Computed values

According to HSE06@PBE, orthorhombic ordered Ge₀.₅Si₀.₅O₂ (space group Cmmm, No. 65) has a calculated band-gap energy of 5.18 eV.
According to PET-OMAD-S+D3(BJ) (machine-learned potential), an isolated sheet of monoclinic BiSc₃SeTe₅ (space group Cm, No. 8) (2-layer stack) has an energy of cleavage of 0.79 J/m².
At the PBE0 level, MgZnO2 (space group Cm) (under -2% of biaxial strain in the (10-10) plane) shows a calculated widest band gap in the vicinity of the Fermi level of 4.097 eV and a calculated energy gap between occupied and unoccupied states of 4.097 eV. Measurements on MgZnO2 (alloy, P63mc) find a band gap of 4.5 eV (film).
At the DFT-PBEsol level, the (010) surface of ScInN2 (space group C2/m) (6.5 Å film) shows an electron affinity of 3.82 eV.
At the DFT-PBEsol level, a film with its surfaces parallel to the (111) planes of Nb (ca. 8 Å thick, outermost niobium exchanged for molybdenum) shows a mean nearest-neighbour distance of 2.629 angstrom, a vertical distance between the top and bottom atoms of 6.720 angstrom and a minimum distance d_min from a substitution site to any atom in the rest of the slab of 2.469 angstrom.
According to DFT-PBEsol, InGaSb2 (space group P3m1) (remark: doubtful) has an elastic constant C44 of 19.37 GPa, a Poisson's ratio (Voigt–Reuss–Hill average) of 0.278, a hardness (Vickers, empirical estimate) of 3.622 GPa, a longitudinal sound speed in the polycrystalline material of 3.721 km s⁻¹, a vt (polycrystal) of 2.065 km s⁻¹ and a Debye temperature from elastic constants of 216.6 K.
At the PET-OMat-S (machine-learned potential) level, a neutral Pb-on-Ge antisite (site 2 of 2) in Ge2PbC3 (space group P3m1) (24-atom cell, from the pure elements) shows an E_f of 1.84 eV.
According to DFT (LDA), an InSb-I(110) slab (d_slab = 4.7 Å) has an electron affinity of 4.08 eV. Experiment gives it an electron affinity of 4.59 eV (single crystal, (110) face, photoelectric threshold minus gap).
According to RPBE, a neutral vacancy on the Pb sublattice (site 3 of 5) in triclinic Pb₅CdS₅Te (space group P1, No. 1) (supercell size: 24 atoms, reference: pure elements) (remark: doubtful: it includes the strain energy of another functional's geometry) has an E_f of 2.45 eV.
According to PET-OMat-S (machine-learned potential), monoclinic ordered Ga₀.₆Al₀.₄P (space group Cm, No. 8) has a volume of 20.9 Å³ per atom.
At the PW91 level, a (110) film of AlN (about 11 Å thick, with In for the outermost Al) shows an ionisation energy of 4.48 eV.
According to DFT-PBEsol, Zn3Si2GeN6 (space group C2/m) has a direction-averaged hole mass mh (harmonic mean) of 0.735 m₀, a Hill shear modulus of 116.2 GPa, a VRH-averaged elastic modulus E of 299.8 GPa, an ω_max(Γ) of the simulation cell of 691.5 cm⁻¹, a ΔH_mix relative to ZnSiN₂ (R3̄m) and ZnGeN₂ (R3̄m) of 10.84 meV per atom and a Poisson's ratio (Voigt–Reuss–Hill average) of 0.289.
According to DFT-PBE, an orthorhombic NiCuAl(100) slab (space group Imm2, No. 44) (d_slab = 5.5 Å) has a surface energy per unit area of 1.79 J/m².
At the DFT-r2SCAN level, a neutral B interstitial in cubic Laves phase ZrZn₂ (24-atom supercell) shows a maximum change in position of a host atom of 0.571 angstrom.
At the MACE-MPA-0+D3(BJ) (machine-learned potential) level, a sheet of Bi3SbTe6 (space group Pm) (2 layers) shows an energy of cleavage of 0.49 J/m².
At the DFT-r2SCAN level, cubic CoCu₃ (space group Fm3̄m, No. 225) shows a DOS near EF (about ±0.2 eV) of 0.440 states/eV per atom, a ⟨vF⟩ of 7.560 10⁵ m/s, a spin polarization near EF of -33.00 % and a maximum local spin moment of 1.917 μ_B.
At the DFT-HSE06 level, Na2NiGaF7 (space group Imma) (remark: not the ground state) shows a maximum local spin moment of 1.754 μ_B.
At the r2SCAN+SOC level, a neutral H interstitial in orthorhombic Pt₂AgZn (space group Pmmm, No. 47) (32-atom supercell at +1% (100) epitaxial strain, {100} in tetragonal indexing) shows a DOS near EF (about ±0.4 eV) of 0.325 states/eV per atom.
At the AM05 level, an orthorhombic Co₂CSe(100) slab (space group Pmn2₁, No. 31) (d_slab = 7.0 Å) (remark: doubtful: it includes the strain energy of another functional's geometry) shows a surface energy per unit area of 0.84 J/m².
At the rev-vdW-DF2 level, a neutral Nb vacancy in TiNbRu2 (space group Fm-3m) (32-atom cell, from the pure elements) shows an E_f of 1.15 eV.
At the PET-OMat-S (machine-learned potential) level, a neutral vacancy on the Cu sublattice in orthorhombic WMoCuAl₅ (space group Cmmm, No. 65) ((110) biaxial strain ε = +1.5% (indexed on the ordered crystal's axes), 32 atoms per cell, elemental reference states) shows an E_f of 1.35 eV.
According to DFT-PBE, ZrTiPd2Sn2 (space group P-4m2) (remark: doubtful: it includes the strain energy of another functional's geometry) has a ΔH_mix relative to TiPdSn (F4̄3m) and ZrPdSn (F4̄3m) of 11.51 meV per atom.
At the DFT-r2SCAN level, Ni substituting for Mn in rutile MnF2 (space group P42/mnm) (1 in 8) shows a net spin magnetisation per cell of 3 μ_B and a maximum local spin moment of 4.603 μ_B.
At the DFT-PBEsol level, a trigonal InAl₂P₂As(112̄0) slab (space group P3m1, No. 156) (d_slab = 4.0 Å) shows a mean nearest-neighbour distance of 2.359 angstrom, a film thickness (nucleus to nucleus) of 2.630 angstrom and a minimum interatomic distance of 2.300 angstrom.